{"compound": "LaPd5 intermetallic", "space_group": "No. 191", "method": "r2SCAN meta-GGA", "zz component of the La electric-field-gradient tensor in its principal axis system [×10²¹ V/m²]": 10.2, "EFG asymmetry (La)": 0.00, "La NQCC (absolute value) [MHz]": 51.0, "highest nuclear quadrupole resonance frequency of lanthanum [MHz]": 10.9}
{"compound": "SrHfS3 (strontium hafnium sulfide)", "space_group": "No. 12", "method": "r2SCAN+rVV10", "electron occupation of the 5d subshell per hafnium atom": 2.6, "electron occupation of the 3p subshell per sulfur atom": 4.9, "centroid of the occupied S 3p PDOS (E_VBM = 0) [eV]": -2.07}
{"compound": "PaCoP", "space_group": "P-3m1", "method": "r2SCAN meta-GGA", "zz component of the Co electric-field-gradient tensor in its principal axis system [×10²¹ V/m²]": 4.15, "EFG asymmetry (Co)": 0.00, "Co NQCC (absolute value) [MHz]": 42.1, "highest nuclear quadrupole resonance frequency of cobalt [MHz]": 9.03, "zz component of the P electric-field-gradient tensor in its principal axis system [×10²¹ V/m²]": -0.52, "EFG asymmetry (P)": 0.00}
{"compound": "CuInSeS", "space_group": "Cc", "method": "GW (G₀W₀@HSE06)", "VBM quasiparticle weight Z": 0.74, "quasi-particle pole strength at the conduction band bottom": 0.80}
{"compound": "CaCoO6Te", "space_group": "No. 9", "method": "r2SCAN+U", "rate of change of the band gap with pressure [meV/GPa]": -12.8, "calculated slope of Eg versus the natural logarithm of volume [eV]": 1.38, "calculated hydrostatic deformation potential of the lowest direct gap (dE/d ln V) [eV]": 1.15, "logarithmic volume derivative of the magnetic moment": 0.63, "bulk modulus [GPa]": 108}
{"compound": "Sc4NiB14", "space_group": "P4/mnc", "method": "r2SCAN meta-GGA", "mean Bader atomic volume of scandium [Å³]": 9.9, "mean Bader atomic volume of nickel [Å³]": 10.3, "mean Bader atomic volume of boron [Å³]": 9.1}
{"compound": "Nb3WMn4 intermetallic", "space_group": "No. 47", "method": "r2SCAN meta-GGA", "imaginary part of the interband dielectric function at 0.5 eV": 17, "imaginary part of the interband dielectric function at 0.75 eV": 17, "imaginary part of the interband dielectric function at 1 eV": 23, "imaginary part of the interband dielectric function at 1.25 eV": 28, "imaginary part of the interband dielectric function at 1.5 eV": 36, "imaginary part of the interband dielectric function at 2 eV": 48}
{"compound": "Sr2PuVO6 (strontium plutonium vanadium oxide)", "space_group": "No. 14", "method": "r2SCAN+U", "volume per atom [Å³/atom]": 13.6}
{"compound": "Ba3Cr2O8", "space_group": "Cc", "method": "r2SCAN+U", "rate of change of the band gap with pressure [meV/GPa]": -3.7, "calculated slope of Eg versus the natural logarithm of volume [eV]": 0.29, "calculated hydrostatic deformation potential of the lowest direct gap (dE/d ln V) [eV]": 0.22, "logarithmic volume derivative of the magnetic moment": 0.14, "bulk modulus [GPa]": 77.8}
{"compound": "Na2Ca3PaS6 (sodium calcium protactinium sulfide)", "space_group": "No. 12", "method": "r2SCAN shifted to the HSE06 gap", "nb(589 nm)": 2.18, "index of refraction at 589 nm approximately perpendicular to the bc-plane": 2.19, "refractive index (589 nm, 5° from c)": 2.23}
{"compound": "Na3Ga3GeO8", "space_group": "R-3m", "method": "r2SCAN meta-GGA", "electron occupation of the 4p subshell per germanium atom": 1.0, "centroid of the occupied Ge 4p PDOS (E_VBM = 0) [eV]": -3.61, "electron occupation of the 2p subshell per oxygen atom": 5.0, "centroid of the occupied O 2p PDOS (E_VBM = 0) [eV]": -1.86}
{"compound": "Sc2IrPt", "space_group": "P4/mmm", "method": "r2SCAN meta-GGA", "wavelength at the reflectance minimum [nm]": 410, "dip reflectance [%]": 27}
{"compound": "O11Te3Th2", "space_group": "No. 14", "method": "r2SCAN meta-GGA", "volume per atom [Å³/atom]": 13.7, "experimental value": "volume = 13.53 Å³/atom (293 K, diffraction)"}
{"compound": "RbGdBeF6 (rubidium gadolinium beryllium fluoride)", "space_group": "No. 11", "method": "r2SCAN meta-GGA", "gadolinium site moment [μB]": 6.87}
{"compound": "CaLaPS", "space_group": "No. 160", "method": "r2SCAN+rVV10", "volume per atom [Å³/atom]": 25.7}
{"compound": "ZrIr2Zn intermetallic", "space_group": "No. 123", "method": "r2SCAN meta-GGA", "electron occupation of the 4d subshell per zirconium atom": 3.0, "centre of gravity of the occupied Zr 4d states with respect to the Fermi energy [eV]": -3.49, "electron occupation of the 5d subshell per iridium atom": 8.2, "centre of gravity of the occupied Ir 5d states with respect to the Fermi energy [eV]": -3.08, "electron occupation of the 3d subshell per zinc atom": 10, "centre of gravity of the occupied Zn 3d states with respect to the Fermi energy [eV]": -7.45}
{"compound": "Ag8ZnGa6 intermetallic", "space_group": "No. 148", "method": "r2SCAN meta-GGA", "reflectivity (450 nm) [%]": 69, "reflectivity (550 nm) [%]": 72, "reflectivity (633 nm) [%]": 73, "reflectivity (650 nm) [%]": 74}
{"compound": "CrEuO6Po", "space_group": "No. 163", "method": "r2SCAN meta-GGA", "enthalpy of formation [eV atom⁻¹]": -1.93}
{"compound": "Ag2Se4SrTe", "space_group": "No. 74", "method": "r2SCAN+rVV10", "colour parameter L*": 83, "a* value": 0.00, "CIE b*": -2, "C*ab": 2}
{"compound": "wadeite-type O9Rb2Si3Sn", "method": "r2SCAN meta-GGA", "bulk modulus B0 [GPa]": 80}
{"compound": "CaMg(SO4)2", "space_group": "P-3m1", "method": "r2SCAN meta-GGA", "non-SOC r2SCAN band gap [eV]": 6.57}
{"compound": "Ti6NiCu intermetallic", "space_group": "No. 139", "method": "r2SCAN meta-GGA", "zz component of the Ni electric-field-gradient tensor in its principal axis system [×10²¹ V/m²]": -0.43, "EFG asymmetry (Ni)": 0.79, "Ni NQCC (absolute value) [MHz]": 1.67, "highest nuclear quadrupole resonance frequency of nickel [MHz]": 0.915, "zz component of the Cu electric-field-gradient tensor in its principal axis system [×10²¹ V/m²]": -2.74, "EFG asymmetry (Cu)": 0.04}
{"compound": "Hf3Pd2Cu2As4 (hafnium palladium copper arsenide)", "space_group": "No. 6", "method": "HSE06 hybrid DFT", "calculated Eg [eV]": 0.00}
{"compound": "MnSc2TeO8", "space_group": "Cmmm", "method": "r2SCAN+U", "Mn–O nearest-neighbor distance [Å]": 1.87, "Te–O nearest-neighbor distance [Å]": 1.90, "Sc–O nearest-neighbor distance [Å]": 2.02}
{"compound": "BaMnO3 (barium manganese oxide)", "space_group": "No. 187", "method": "r2SCAN+U", "highest spin moment in any atom-centred sphere [μB]": 2.57, "average spin splitting in the highest 1 eV of occupied states [eV]": 0.006, "splitting between spin-up and spin-down bands averaged over the bottom 1 eV of empty states [eV]": 0.001, "min E(other magnetic orders) − min E(altermagnetic orders) [meV per magnetic atom]": 2.2, "experimental value": "BaMnO3 (hexagonal, P63/mmc): ordered moment = 3 μB (for Mn, 1.8 K)"}
{"compound": "Cr3GeNa3O8", "space_group": "No. 166", "method": "r2SCAN+U", "electron effective mass m* [m_0]": 1.60}
{"compound": "Br4Cl2HfK2", "space_group": "No. 12", "method": "r2SCAN+rVV10", "zz component of the Cl electric-field-gradient tensor in its principal axis system [×10²¹ V/m²]": 4.72, "EFG asymmetry (Cl)": 0.19, "Cl NQCC (absolute value) [MHz]": 9.32, "highest nuclear quadrupole resonance frequency of chlorine [MHz]": 4.69}
{"compound": "TaWTeSe3", "space_group": "Pm", "method": "r2SCAN+rVV10", "average net Bader charge per Ta atom [e]": 1.59, "average net Bader charge per W atom [e]": 1.00, "average net Bader charge per Te atom [e]": -0.36, "average net Bader charge per Se atom [e]": -0.75}
{"compound": "YMn6Sn4Ge2 (yttrium manganese tin germanide)", "space_group": "No. 191", "method": "r2SCAN meta-GGA", "remark": "metallic, and in good metals electrons carry most of the heat", "Pugh ratio (K/G)": 1.18, "longitudinal speed of sound [km/s]": 4.36, "S-wave velocity VS [km/s]": 2.75, "average sound velocity [km/s]": 3.02, "T_Debye [K]": 344, "lower limit of lattice thermal conductivity [W m-1 K-1]": 0.80}
{"compound": "KCu2TcBr8", "space_group": "P-1", "method": "r2SCAN+U+rVV10", "Cu–Br nearest-neighbor distance [Å]": 2.36, "Tc–Br nearest-neighbor distance [Å]": 2.48, "K–Br nearest-neighbor distance [Å]": 3.22}
{"compound": "C4H5O2N3", "space_group": "P21", "method": "r2SCAN+rVV10 shifted to the HSE06 gap", "direct optical absorption onset E_onset at 1 μm⁻¹ [eV]": 4.74, "calculated E_onset − Eg [eV]": 0.00, "direct optical absorption onset E_onset at 10 μm⁻¹ [eV]": 5.13, "589 nm absorption coefficient due to k-conserving transitions [per μm]": 0.00, "ideal solar conversion efficiency of a 0.5 micron thick PV cell without phonon-assisted absorption [%]": 0.0}
{"compound": "B2Co5GeMn2", "space_group": "No. 127", "method": "r2SCAN meta-GGA", "Ge NQCC (absolute value) [MHz]": 25.8, "highest nuclear quadrupole resonance frequency of germanium [MHz]": 4.29, "zz component of the B electric-field-gradient tensor in its principal axis system [×10²¹ V/m²]": -0.32, "EFG asymmetry (B)": 0.56, "B NQCC (absolute value) [MHz]": 0.312, "highest nuclear quadrupole resonance frequency of boron [MHz]": 0.164}